G0W0@r2SCAN (with r2SCAN's spin-orbit coupling added) predicts that ordered Cd₀.₈Zn₀.₂S (I4̄) has a calculated least direct gap by G0W0 with spin-orbit coupling of 2.52 eV and a calculated excess of the least direct gap over the band gap by G0W0 with spin-orbit coupling of 0.00 eV.

DFT (r2SCAN) gives Y₂Ag₅ (Ibam) a net moment of 0.0 μB/atom.

DFT (r2SCAN) predicts that the MgZr₂Ga₂(0 0 1) surface (P4/mbm) has a surface energy of 2.0 J/m2.

DFT (r2SCAN) gives SrInGeH (P3m1) a net moment of 0.0 μB/atom.

r2SCAN+rVV10 predicts that the YIrCu(1 0 1) surface (Imma) has a work function of 3.2 eV.

DFT (r2SCAN) gives the melilite-type Ca₂MgGe₂O₇(0 0 1) surface a surface energy of 1.0 J/m2.

DFT (r2SCAN) predicts that the AgBiCl₄(1 1 1̄) surface (C2/c) has a surface energy of 0.1 J/m2.

DFT (r2SCAN) predicts that Ni5Ir3 (Cmmm) has a largest atomic moment of 0.72 μB, a magnetisation of 0.33 T, a size of the spin polarisation at Fermi level of 12 % and a lead of parallel spins over the best other order of 7 meV per magnetic atom.

DFT (r2SCAN) gives the Mg₅Al₂(0 2 1) surface (Ibam) a work function of 3.9 eV.

r2SCAN+rVV10 gives Pt₂InTe₃ (P3̄m1) a volume of 25 Å³/atom.

r2SCAN+rVV10 gives the ordered Sn₀.₂₅Ge₀.₇₅(1 1 0) surface (P4̄m2) a surface energy of 1.0 J/m2.

DFT (r2SCAN) gives Ca₂InN (P6₃/mmc) a net moment of 0.0 μB/atom.

r2SCAN+rVV10 gives ordered Sc₂Te₂.₅S₀.₅ (C2/m) a volume of 28 Å³/atom.

DFT (r2SCAN) predicts that the D03-ordered Fe₃Co(1 1 0) surface has an adsorption energy of O by r2SCAN of -1.243 eV.

DFT (r2SCAN) gives MgPt₄Au (Cmmm) a volume of 16 Å³/atom.

r2SCAN+D4 predicts that SiTeS (P2₁/c) has a volume of 30 Å³/atom.

r2SCAN+U predicts that double perovskite La₂NiTiO₆ has a density of 6.55 g/cm³ and an energy above competing phases of -28 meV/atom.

RPBE predicts that the TiW₃(0 0 1) surface (Immm) (remark: on the TiW side of (001), O next to Ti and W, H to Ti) has a barrier to splitting adsorbed H2O in RPBE of 0.23 eV and a transition-state energy for splitting H2O in RPBE of -0.07 eV.

r2SCAN+rVV10 gives HfGeTe₄ (Cmc2₁) a calculated band gap of 0.5 eV. Measurements on it find an optical gap of 0.6 eV (assuming an indirect gap, at room temperature, from a Tauc plot of absorption).

DFT (r2SCAN) predicts that the (105) surface of V3Cr2 (I4/mmm) has a work function of 4.6 eV.

r2SCAN+rVV10 predicts that BiCoSb14Te24 (Cm) has a volume of 32 Å³/atom.

DFT (r2SCAN) gives pre-perovskite PTO (I4/m) a depth of the self-trapped hole's level of 1.37 eV and a hole self-trapping energy of 0.44 eV.

DFT (r2SCAN) predicts that the Ta₆Mo₅Fe(1 0 1) surface (Immm) has a surface energy of 3.1 J/m2.

DFT (r2SCAN) gives the (210) surface of B2 ScRu (Pm-3m) a surface energy of 2.2 J/m2.

r2SCAN+rVV10 predicts that ZnNiTe₃O₈ (C2) has a volume of 14 Å³/atom.

DFT (r2SCAN) gives Pb8Te (I4/mmm) a volume of 31 Å³/atom.

DFT (r2SCAN) predicts that Cl at an interstitial site (Clᵢ) in ordered Hf₀.₇₅Zr₀.₂₅N (P6₃/mmc) (remark: with one N atom pushed out of its site, with the framework broken) has a binding energy of one added Cl atom of -6.13 eV.

DFT (r2SCAN) predicts that Nb₇Rh₆ (R3̄m) has a volume of 16 Å³/atom.

DFT (r2SCAN) predicts that TiFe2Al5 (I4/mmm) (no spin) has a density of 4.45 g/cm³, a cohesive energy of 4.24 eV/atom and a states at Fermi level of 0.689 per eV per atom.

spin-polarised G0W0@HSE06 (with r2SCAN+U's spin-orbit coupling added) predicts that pyrophanite (manganese(II) titanate) (R3̄) (start: HSE06) has a band gap by G0W0 from HSE06 with spin-orbit coupling of 4.21 eV, a splitting of the conduction edge between the spins by G0W0 from HSE06 with spin-orbit coupling of 0.00 eV and a margin from the conduction edge up to the lowest empty d level by G0W0 from HSE06 with spin-orbit coupling of 0.00 eV.

r2SCAN+rVV10 predicts that the Gd₃AlO(1 1 0) surface (Pm3̄m) has a work function of 2.8 eV.

r2SCAN+rVV10 gives the NaZr₅Te₁₀(0 1 1̄) surface (P1̄) (another termination) a surface energy of 0.2 J/m2.